formula	symmetry	system	method	remark	result	measured
Ag3Cu3Pt2	R-3m, #166	1/1 superlattice	AM05	-	DOS within ~0.4 eV of E_F 0.404 states/eV per atom	-
Al3CuPt	P2/m, #10	1/1 superlattice	LDA	doubtful: it includes the strain energy of another functional's geometry	ΔH_f -0.62 eV per atom	-
Ca2S3Se3Sn4	P2/m, #10	1/1 superlattice	PET-MAD-S 1.6 (machine-learned potential)	-	incompressibility 54 GPa	-
YScN2	P4/mmm	3 + 3 superlattice	HSE06	-	computed E_g 1.01 eV	-
Ag2Au2GeO4Sn	P-1, #2	2/2 superlattice	r2SCAN+rVV10	-	computed E_g 1.10 eV	-
Au2Ga	I4/mmm, #139	-	PET-OMAD-S (machine-learned potential)	doubtful: it relaxed to a cell whose proportions differ from the given one's by over 8%	atomic volume 16.9 A^3/atom	Au2Ga (Cmc21): volume 16.81 Å³/atom (diffraction)
Fe3Hf4Mn	P4/mmm, #123	-	PBEsol	-	unit-cell parameter a 3.101 Å; c 12.43 Å; D_calc 13.01 g cm⁻³; avg. NN distance r_NN 2.677 Å; average distance d_avg from Hf to the 8 nearest atoms 2.687 Å	-
AgGaSSe	Pmm2, #25	3/3 superlattice	HSE06	-	average distance d_avg from S to the 4 nearest atoms 2.443 Å	-
Li2LaBiSe4	P2/m	-	r2SCAN	-	harmonic mean of the directional hole effective masses 0.359 m₀	-
Pb3SSeSnTe2	Cm, #8	1/1 superlattice	r2SCAN	-	onset of the high-absorption region (α ≥ 10/μm) 1.331 eV; spectral reflectance at 589 nm 55.34 %; n(589 nm) 5.847; extinction coefficient at 589 nm 2.341; n(193 nm) 1.015; extinction coefficient at 193 nm 1.645	-
Pb3NBi	P63/mmc	-	PET-OMAD-S (machine-learned potential)	-	elastic constant C44 13.59 GPa; Γ-point frequency of the computational cell's topmost phonon branch 370.7 cm⁻¹; ν_VRH 0.312; polycrystalline longitudinal elastic wave velocity v_l 2.519 km s⁻¹; isotropic aggregate V_S 1.317 km s⁻¹; θ_D^el 149.2 K	-
InSn	P-6m2, #187	3/3 superlattice	r2SCAN	-	DOS within ~0.4 eV of E_F 0.515 states/eV per atom	-
BrClCrFIn	Pmmm, #47	1/1 superlattice	PBEsol	-	ΔH_f -1.18 eV per atom	-
CoLaSr	Cmcm, #63	-	BEEF-vdW	-	DOS within ~0.4 eV of E_F 1.405 states/eV per atom	-
A-type gadolinium(III) oxide	-	-	r2SCAN+SOC	-	computed E_g 4.13 eV	Gd2O3 (Ia-3): band gap 5.3 eV (approximate)
CoNiIr4Si4	P-3m1	1 + 1 superlattice	OFR2	-	ΔH_f -0.56 eV per atom	-